DFT results

[DFT (PBEsol)] HfZr2GeC4 (space group P3m1): wavenumber of the lowest-lying optical phonon at the Brillouin zone centre (negative if imaginary) = 51.48 cm⁻¹
[r2SCAN meta-GGA] InVO4-I: wavenumber of the lowest-lying optical phonon at the Brillouin zone centre (negative if imaginary) = 41.00 cm⁻¹
[r2SCAN meta-GGA] La2NiZn (space group Amm2), at 1.5 GPa: wavenumber of the lowest-lying optical phonon at the Brillouin zone centre (negative if imaginary) = 54.14 cm⁻¹
[PBEsol+D3] RbInO2 (space group R-3m): wavenumber of the lowest-lying optical phonon at the Brillouin zone centre (negative if imaginary) = 84.23 cm⁻¹
[DFT (PBEsol)] NaSr2LaSe4 (space group P2/m): wavenumber of the lowest-lying optical phonon at the Brillouin zone centre (negative if imaginary) = 60.98 cm⁻¹, one-third of the trace of the high-frequency dielectric tensor = 5.878, orientationally averaged refractive index in the long-wavelength limit = 2.425
[DFT (PBEsol)] NbRh5 (space group Cmmm): wavenumber of the lowest-lying optical phonon at the Brillouin zone centre (negative if imaginary) = 152.6 cm⁻¹
[HSE06 hybrid DFT] Ta2Ni (space group Fmmm): wavenumber of the lowest-lying optical phonon at the Brillouin zone centre (negative if imaginary) = 85.41 cm⁻¹
[SG4] Pd2Cd3 (space group P-3m1): wavenumber of the lowest-lying optical phonon at the Brillouin zone centre (negative if imaginary) = 83.28 cm⁻¹
[r2SCAN+rVV10] ordered Sn0.25Ge0.75S (space group Pm): wavenumber of the lowest-lying optical phonon at the Brillouin zone centre (negative if imaginary) = 44.83 cm⁻¹
[r2SCAN+D3(BJ)] CdI2-type SiS2, at a pressure of 3 GPa: wavenumber of the lowest-lying optical phonon at the Brillouin zone centre (negative if imaginary) = 253.5 cm⁻¹, average lattice thermal conductivity at 300 K = 32.04 W/(m·K), κph(300 K) perpendicular to the c axis = 44.04 W/(m·K), c-axis lattice thermal conductivity at 300 K = 8.029 W/(m·K), directionally averaged lattice thermal conductivity at 300 K without isotope scattering = 32.69 W/(m·K)
[GFN1-xTB (tight binding)] Al5P2As2Sb (space group R3m), at 6 GPa: wavenumber of the lowest-lying optical phonon at the Brillouin zone centre (negative if imaginary) = -43.60 cm⁻¹
[r2SCAN meta-GGA] RbCaCO3F (space group P-6m2): wavenumber of the lowest-lying optical phonon at the Brillouin zone centre (negative if imaginary) = 66.40 cm⁻¹, one-third of the trace of the high-frequency dielectric tensor = 2.392, orientationally averaged refractive index in the long-wavelength limit = 1.546, birefringence (ne − no) = -0.112
[r2SCAN meta-GGA] GaAl2As2Bi (space group Cm): wavenumber of the lowest-lying optical phonon at the Brillouin zone centre (negative if imaginary) = 57.55 cm⁻¹, average lattice thermal conductivity at 300 K = 18.31 W/(m·K), directionally averaged lattice thermal conductivity at 300 K without isotope scattering = 18.44 W/(m·K)
[r2SCAN meta-GGA] Ti2RuPdGa2 (space group P-6m2), at a pressure of 12 GPa: wavenumber of the lowest-lying optical phonon at the Brillouin zone centre (negative if imaginary) = 29.63 cm⁻¹
[MEAM (force field)] L12 TiAl3 (space group Pm-3m): wavenumber of the lowest-lying optical phonon at the Brillouin zone centre (negative if imaginary) = 224.1 cm⁻¹
[MACE-MPA-0 (machine-learned potential)] In3Al2As3Sb2 (space group R3m), -1.5% biaxial strain in the (10-10) plane: wavenumber of the lowest-lying optical phonon at the Brillouin zone centre (negative if imaginary) = 24.98 cm⁻¹
[MACE-MPA-0 (machine-learned potential)] Co4Al3Si (space group P4/mmm): wavenumber of the lowest-lying optical phonon at the Brillouin zone centre (negative if imaginary) = 121.2 cm⁻¹
[r2SCAN meta-GGA] ordered CdAl0.75Ga0.25AsO (space group P1): wavenumber of the lowest-lying optical phonon at the Brillouin zone centre (negative if imaginary) = 53.45 cm⁻¹
[r2SCAN meta-GGA] ScNi4Au (space group F-43m), +2.4% strain applied along the [111] axis: wavenumber of the lowest-lying optical phonon at the Brillouin zone centre (negative if imaginary) = 107.9 cm⁻¹
[HSE06 hybrid DFT] RhCu2 (space group P-3m1): wavenumber of the lowest-lying optical phonon at the Brillouin zone centre (negative if imaginary) = 96.67 cm⁻¹
[MACE-MPA-0 (machine-learned potential)] VAg2 (space group Cmcm) (remark: not the ground state): wavenumber of the lowest-lying optical phonon at the Brillouin zone centre (negative if imaginary) = 72.49 cm⁻¹
[SOGGA] Sr2H3Br (space group P-3m1), on the lattice of Ba2H3Br: wavenumber of the lowest-lying optical phonon at the Brillouin zone centre (negative if imaginary) = 54.11 cm⁻¹, one-third of the trace of the high-frequency dielectric tensor = 4.270, orientationally averaged refractive index in the long-wavelength limit = 2.066, birefringence (ne − no) = -0.117
[DFT (PBEsol)] TiFeNiSi2 (space group I-4m2): wavenumber of the lowest-lying optical phonon at the Brillouin zone centre (negative if imaginary) = 168.7 cm⁻¹
[SOGGA] TiNi5 (space group Cmmm): wavenumber of the lowest-lying optical phonon at the Brillouin zone centre (negative if imaginary) = 191.9 cm⁻¹
[DFT (PBEsol)] Rb2KTlBr4 (space group P2/m): wavenumber of the lowest-lying optical phonon at the Brillouin zone centre (negative if imaginary) = 29.01 cm⁻¹, one-third of the trace of the high-frequency dielectric tensor = 3.073, orientationally averaged refractive index in the long-wavelength limit = 1.753
[PET-OMAD-S (machine-learned potential)] Li2InBiTe4 (space group P2/m): wavenumber of the lowest-lying optical phonon at the Brillouin zone centre (negative if imaginary) = 32.20 cm⁻¹
[DFT (PBEsol)] Cu2SbTe (space group P-6m2): wavenumber of the lowest-lying optical phonon at the Brillouin zone centre (negative if imaginary) = 94.30 cm⁻¹, 300 K lattice-scattering resistivity in the basal plane = 12.04 μΩ-cm, phonon-limited resistivity along the c axis at 300 K = 10.26 μΩ-cm, electron-phonon mass enhancement parameter λ = 0.522, electronic mean free path at T = 300 K = 8.264 nm
[HSE06 hybrid DFT] β-cristobalite SiO2 (space group I-42d), +3% biaxial strain parallel to (110): wavenumber of the lowest-lying optical phonon at the Brillouin zone centre (negative if imaginary) = 93.47 cm⁻¹
[PET-OMat-S (machine-learned potential)] MgMnSe2 (space group Cm) (remark: not the ground state): wavenumber of the lowest-lying optical phonon at the Brillouin zone centre (negative if imaginary) = 44.30 cm⁻¹
[MACE-MPA-0 (machine-learned potential)] Pb3Nb2O8 (space group R-3m), on the lattice of Ba3Nb2O8: wavenumber of the lowest-lying optical phonon at the Brillouin zone centre (negative if imaginary) = -42.81 cm⁻¹
[PET-MAD-S 1.6 (machine-learned potential)] AgCu6Si (space group P-6m2): wavenumber of the lowest-lying optical phonon at the Brillouin zone centre (negative if imaginary) = 71.29 cm⁻¹
[r2SCAN+D3(BJ)-ATM] orthorhombic LaScO3 (space group Pnma), +1.2% strain applied along the [010] axis: wavenumber of the lowest-lying optical phonon at the Brillouin zone centre (negative if imaginary) = 92.54 cm⁻¹, one-third of the trace of the high-frequency dielectric tensor = 4.629, orientationally averaged refractive index in the long-wavelength limit = 2.151 [experimental value: LaScO3 (Pnma): refractive index = 2.11 (film, ellipsometry at 400 nm)]